Computed values

[DFT-PBEsol] triclinic CoNiV4Se8 (cobalt nickel vanadium selenide) (No. 2), under 10 GPa: average volume per atom = 15.0 Å³/atom
[PET-MAD-S 1.6 (machine-learned potential)] tetragonal Sc2Ti2BiSb (scandium titanium bismuth antimonide) (No. 107): average volume per atom = 21.8 Å³/atom
[hybrid DFT (HSE06)] Ir5Ni3 (I-4m2), -1.6% biaxial strain in the (001) plane: average volume per atom = 12.6 Å³/atom
[MS2] B1 CdSe, uniaxial [001] strain of -0.75%: average volume per atom = 22.7 Å³/atom; vs lab value: unstrained CdSe (P63mc): volume = 28.05 Å³/atom (diffraction)
[DFT-PBEsol] rhombohedral Mg4Zn3O7 (magnesium zinc oxide) (No. 166), biaxial ε∥ = -2%, (0001) plane: average volume per atom = 9.2 Å³/atom
[DFT (r2SCAN)] Co5Ni (Cmmm): average volume per atom = 10.8 Å³/atom
[DFT-PBEsol] monoclinic Ca2LaNbO6 (calcium lanthanum niobium oxide) (No. 12): average volume per atom = 14.1 Å³/atom
[DFT-PBEsol] FeCoPt (P63/mmc), at 1.5 GPa: average volume per atom = 12.4 Å³/atom